First-principles data

With r2SCAN+rVV10, we obtain for vanthoffite Na6Fe(SO4)4 an elongation of the equilibrium shape of 1.05, a mean surface energy of the equilibrium shape of 0.53 J/m² and a formation energy of a 5 nm particle of -1.850 eV per atom.
With DFT-r2SCAN, we obtain for Ti3ReRh2 [P4/mmm] a formation energy of -0.8 eV per atom.
With r2SCAN+rVV10, we obtain for the (110) C15 ScAl2 surface a work function of 4.2 eV.
Calculations on ordered Hf2In2.5Al0.5 [C2/m] (non-spin-polarized) with r2SCAN+rVV10 yield a density of 10.21 g/cm³, a cohesive energy of 4.61 eV/atom and a states at Fermi level of 0.454 per eV per atom.
With DFT-HSE06, we obtain for caesium hexafluorobismuthate (CsBiF6) [Fm-3m] a calculated least direct gap of 5.82 eV and a calculated band gap with spin-orbit coupling of 5.60 eV.
Calculations on cubic perovskite strontium zirconium oxide with DFT-r2SCAN yield a volume of 14 Å³ per atom. Experiment gives SrZrO3 (Pnma) a volume of 13.79 Å³/atom (diffraction).
Calculations on CsCl-type LaCd [Pm-3m] with DFT-r2SCAN yield a bulk modulus of 47 GPa.
With DFT-r2SCAN, we obtain for the (10-1) surface of Hf3NiSi3 [C2/m] (no spin) a surface energy of 2.3 J/m².